First-principles data

Experimentally, NaNbO3 (orthorhombic, Pbcm) has a density of 4.55 g/cm³. PBEsol gives T1-phase NaNbO3 in Cmcm a cell parameter a of 7.721 angstrom, a b of 7.806 angstrom, a c of 7.812 angstrom, a mass density of 4.624 g/cm3, a mean distance to the closest neighbouring atom of 2.074 angstrom and a min. Nb–1NN distance of 1.978 angstrom.
PBE gives MoRe in Cmm2 a cell parameter a of 3.136 angstrom, a b of 4.425 angstrom, a c of 13.32 angstrom, a mass density of 15.21 g/cm3, a mean distance to the closest neighbouring atom of 2.708 angstrom and a min. Mo–1NN distance of 2.712 angstrom.
When Se (metallic, P3121) at ambient pressure is measured, the density is 4.79 g/cm³ (298 K). r2SCAN predicts that monoclinic Se in C2/m (at a pressure of 0.5 GPa) has a cell parameter a of 6.904 angstrom, a b of 3.804 angstrom, a c of 5.193 angstrom, a mass density of 5.774 g/cm3, a mean distance to the closest neighbouring atom of 2.639 angstrom and a min. Se–1NN distance of 2.614 angstrom.
PBEsol predicts that Sr2ZrTiO6 in I4/m has a cell parameter a of 5.610 angstrom, a c of 8.077 angstrom, a mass density of 5.361 g/cm3 and a mean distance to the closest neighbouring atom of 2.096 angstrom.
As measured, PbO (litharge, P4/nmm) has a density of 9.334 g/cm³ (300 K, X-ray cell volume). rev-vdW-DF2 gives orthorhombic PbO in Pmn21 a cell parameter a of 3.528 angstrom, a b of 6.056 angstrom, a c of 3.571 angstrom, a mass density of 9.716 g/cm3, a mean distance to the closest neighbouring atom of 2.250 angstrom and a min. Pb–1NN distance of 2.250 angstrom.
In the lab, unstrained KHF2 (I4/mcm) shows a density of 2.37 g/cm³. In the lab, unstrained KHF2 (tetragonal, I4/mcm) shows a = 5.67, c = 6.81 Å. LDA gives tetragonal KHF2 in I4/mcm (under biaxial strain of -1.2% in the (110) plane) a cell parameter a of 5.453 angstrom, a c of 6.429 angstrom, a mass density of 2.714 g/cm3, a mean distance to the closest neighbouring atom of 1.512 angstrom, a min. K–1NN distance of 2.621 angstrom and a longest K bond length in the first coordination shell of 2.639 angstrom.
PBE+U gives rhombohedral Fe2AlO4 in R3m a cell parameter a of 5.899 angstrom and a c of 29.34 angstrom.
Experiment gives Cs2NaCoF6 (R-3m) a = 6.23, c = 30.32 Å (powder, X-ray diffraction). PBEsol predicts that rhombohedral Cs2NaCoF6 in R-3m has a cell parameter a of 6.215 angstrom, a c of 30.14 angstrom, a mass density of 4.562 g/cm3, a mean distance to the closest neighbouring atom of 2.199 angstrom, a min. F–1NN distance of 1.929 angstrom and a longest F bond length in the first coordination shell of 1.935 angstrom.
PBE+U predicts that tetragonal Ca2RuCrO6 in P4/mmm has a cell parameter a of 3.877 angstrom and a c of 7.823 angstrom.
As measured, unstrained BaMg2P2 (P-3m1) has a = 4.367 Å (powder, Guinier X-ray diffraction). PBEsol predicts that trigonal BaMg2P2 in P-3m1 (under biaxial strain of +0.75% in the (0001) plane) has a cell parameter a of 4.374 angstrom, a c of 7.468 angstrom, a mass density of 3.326 g/cm3, a mean distance to the closest neighbouring atom of 2.748 angstrom, a min. Ba–1NN distance of 3.246 angstrom and a longest Ba bond length in the first coordination shell of 3.246 angstrom.
LDA predicts that Ga2InAl2N5 in R3m (+1% biaxial strain in the (0001) plane) has a cell parameter a of 3.004 angstrom, a c of 36.57 angstrom, a mass density of 6.593 g/cm3, a mean distance to the closest neighbouring atom of 2.093 angstrom, a min. In–1NN distance of 2.250 angstrom and a longest In bond length in the first coordination shell of 2.258 angstrom.
PBEsol gives monoclinic Ti2CN in C2/m (C2/m atomic arrangement) a cell parameter a of 15.60 angstrom, a b of 3.005 angstrom, a c of 5.202 angstrom, a mass density of 5.277 g/cm3, a mean distance to the closest neighbouring atom of 2.118 angstrom and a lattice angle β of the conventional cell of 109.4 deg.